First-principles data

Calculations on rhombohedral KNaLiLaI₆ in R3 with GGA-PBEsol yield an E_form of -1.55 eV/atom.
Calculations on a neutral Se vacancy in a sheet of Mg2SeI2 (35-atom cell) with GGA-PBEsol yield a CBM depth below vacuum of 3.38 eV.
Calculations on the (010) face of orthorhombic FePd₆Au₅ in Cmmm (6.0 Å film) with r²SCAN yield a net spin moment of 0.41 Bohr magnetons per atom.
Calculations on monoclinic Ga₆AlCN₆ in C2 (middle pair) with r2SCAN+D3(BJ)-ATM (remark: doubtful) yield a pair interaction energy (negative = attractive) of -0.040 eV.
With HSE06, we obtain for monoclinic SrCaScAgTe₄ in P2/m a mean interatomic distance between calcium and its 6 nearest neighbouring atoms of 3.167 Å and a mean interatomic distance between strontium and its 6 nearest neighbouring atoms of 3.301 Å.
Calculations on MgZn2-type ScTc₂ with HSE06 yield an average DOS within approximately ±0.4 eV of the Fermi level of 0.670 states/eV per atom.
Calculations on the (110) surface of YAuCuIn in F-43m (7.1 Å film) with GGA-PBEsol yield an average DOS within approximately ±0.2 eV of the Fermi level of 0.585 states/eV per atom.
Calculations on the (110) face of tetragonal Sc₃Au₂Cu in P4/mmm (11.7 Å film) with HSE12s (remark: doubtful: it includes the strain energy of another functional's geometry) yield a surface energy γ of 1.29 J m-2.
With LDA, we obtain for a neutral gallium-site vacancy (next to 1 In and 3 Se) in rhombohedral InGa₃Se₃S in R3m (32-atom cell, from the pure elements) (remark: doubtful: it includes the strain energy of another functional's geometry) a defect formation energy of 2.42 eV.
Experimentally, SrCuSF (P4/nmm) has a band gap of 3.1 eV. With HSE06, we obtain for tetragonal SrCuSF in P4/nmm a computed largest eigenvalue gap in the neighborhood of the Fermi level of 2.884 eV and a computed gap between the highest occupied and lowest unoccupied levels of 2.884 eV.
Calculations on the (0001) face of hexagonal Mg₂PdAl in P6₃/mmc (17.2 Å film) with rev-vdW-DF2 yield a work function Φ of 3.16 eV.
With r²SCAN, we obtain for hexagonal Sc₆ZnBi₂ in P6̄2m a lattice constant a of 7.831 Å, a cell length c of 3.975 Å, a ρ of 5.924 g/cm³, a ⟨dNN⟩ of 2.913 Å and a shortest nearest-neighbor distance of 2.776 Å.
Calculations on the (100) face of tetragonal LaSnSe in P4/nmm (8.4 Å film) with HSE12 (remark: doubtful: it includes the strain energy of another functional's geometry) yield a surface energy γ of 0.82 J m-2.
Calculations on silicon incorporated on the arsenic sublattice (9-fold site) in hexagonal SrRh₆As₄ in P6̄m2 (1 in 12) with mBEEF (remark: doubtful: it includes the strain energy of another functional's geometry) yield a substitution energy E_sub of -1.09 eV.
With PET-OMat-S (machine-learned potential), we obtain for tetragonal BaPtIn₃ in I4mm a mean atomic volume of 27.9 A^3/atom.
Calculations on an atomically thin sheet of NiSeS with r²SCAN yield a lattice constant a of 3.451 Å.
Calculations on an atomically thin sheet of InSbO₃ with sX-LDA yield a CBM depth below vacuum of 2.30 eV.
With GGA-PBEsol, we obtain for molybdenum incorporated on the titanium sublattice in tetragonal TiNi₂ZnAl₄ in I4/mmm (1 in 4) (remark: doubtful: it relaxed to a cell whose proportions differ from the given one's by over 8%) an average DOS within approximately ±0.4 eV of the Fermi level of 0.351 states/eV per atom.
With rVV10, we obtain for a neutral Li interstitial in Pt3SeS3Te2 in P3m1 (36-atom cell, from the pure elements) a defect formation energy of -0.91 eV.
With N12-SX, we obtain for a neutral hafnium-site vacancy (site 2 of 2) in a sheet of Hf₂ZrS₄Se₂ (36-atom cell) (remark: doubtful: a hybrid seldom loses a moment, so this one has probably kept a false state from its start) a computed largest eigenvalue gap in the neighborhood of the Fermi level of 1.234 eV, a net spin magnetic moment per cell of 0.000 μB and a maximum site-projected spin moment of 0.239 μB.
Calculations on SrPb2TeSe2 in Imm2 with GGA-PBEsol yield an E_form of -0.95 eV/atom.
Calculations on the (001) face of tetragonal Ba₂GeO₄ in I4/mmm (19.4 Å film) with r²SCAN yield a surface energy γ of 0.38 J m-2.
With HSE06+D3, we obtain for Sn2WMo2S10 in Cm a computed direct band gap of 0.977 eV.
With HSE06+D3(BJ), we obtain for a neutral Se vacancy (site 7 of 10) in Zr2TiSn2Se10 in P3m1 (45-atom cell, from the pure elements) (remark: doubtful: it includes the strain energy of another functional's geometry) a defect formation energy of 1.72 eV.